* hexagonal ordered Cd₀.₅Zn₀.₅S in #186, (10-10) surface plane, 3.5 Å thin film: DFT (PBE) surface energy 0.24 J/m2
* trigonal tellurium: MACE-MPA-0 (machine-learned potential) (remark: doubtful: it relaxed to a cell whose proportions differ from the given one's by over 8%) volume 32.6 Å³/atom [experiment: volume = 34.00 Å³/atom (diffraction)]
* alpha-LiAlO2 in R-3m, (11-20) surface, 11.2 Å film: DFT (PBEsol) surface energy 2.20 J/m2
* trigonal TaSiC₂ in #156: DFT (PBE) density of states within about 0.4 eV of the Fermi level 0.226 states/eV per atom